Ca₃Hf₂S₇ [No. 139] by PET-OMat-S (machine-learned potential) → atomic volume 24 Å³/atom
Cu3Au-type PtCu₃, under uniaxial strain of -3% in the [110] direction by MEAM (force field) → atomic volume 13 Å³/atom
PtAg3Cu4 [Pmm2], -0.75% biaxial strain in the (010) plane by DFT (PBEsol) → atomic volume 14 Å³/atom
RuPd₃Ni₂Si₃ [No. 38] by BEEF-vdW → atomic volume 13 Å³/atom
C₈H₂₀AuF₆N₄P [No. 12], at a pressure of 3 GPa by r²SCAN+D3(BJ) → atomic volume 8 Å³/atom; vs experiment: C8H20AuF6N4P (C2/m) at ambient pressure: volume = 9.40 Å³/atom (90 K, diffraction)
MnFe2Ni [P4/mmm] by DFT (PBEsol) (remark: doubtful) → atomic volume 10 Å³/atom
C₂₂F₁₄ [No. 12] by r²SCAN+rVV10 → atomic volume 12 Å³/atom; vs experiment: volume = 12.50 Å³/atom (diffraction)
Ag₂HgSiS₃Se [No. 8] by BEEF-vdW → atomic volume 25 Å³/atom
TaMoCo₆ [No. 107] by DFT (PBEsol) → atomic volume 11 Å³/atom
Sn4SSe6Te [P3m1] by r²SCAN+D3(BJ) → atomic volume 27 Å³/atom
Y2Pd3ZnSi4 [P-4m2], +1% biaxial strain in the (001) plane by DFT (PBEsol) → atomic volume 17 Å³/atom
HfTaGe [No. 139] by DFT (PBEsol) → atomic volume 18 Å³/atom
Ta₂SnTe₄ [No. 44] by SOGGA → atomic volume 27 Å³/atom
InAlWO₆ [No. 163], -1.2% equibiaxial strain in (112̄0) by DFT (PBEsol) → atomic volume 11 Å³/atom
PdTaF₆ [No. 12] by r²SCAN+rVV10 → atomic volume 14 Å³/atom
TaTi₂SiC₄ [No. 156], -1.5% equibiaxial strain in (101̄0) by hybrid DFT (HSE06) → atomic volume 12 Å³/atom